We ran HSE06 hybrid DFT on MoSmN3 [R3c] and found that its E_form is -0.9 eV atom⁻¹.
We ran r2SCAN meta-GGA on Tl2WO6 [P21/c] and found that its E_form is -1.4 eV atom⁻¹.
We ran r2SCAN meta-GGA on Al4InZnAs5Te [Pmc21] and found that its E_form is -0.6 eV atom⁻¹.
When TaRh [P4/mmm] is calculated with r2SCAN meta-GGA, the E_form is -0.5 eV atom⁻¹.
In experiments on ScSb (Fm-3m), the formation enthalpy is -224 kJ/mol (298 K, direct synthesis calorimetry). When rock-salt scandium antimonide is calculated with r²SCAN+rVV10, the E_form is -1.1 eV atom⁻¹.
We ran r2SCAN meta-GGA on Zn7HgMg24O32 [P-42m] and found that its E_form is -2.5 eV atom⁻¹.
When Zr3Ba4TeO12 [Im-3m] is calculated with r2SCAN meta-GGA, the E_form is -3.1 eV atom⁻¹.
We ran r²SCAN+rVV10 on RbTlLaYSe4 [P2/m] and found that its E_form is -1.8 eV atom⁻¹.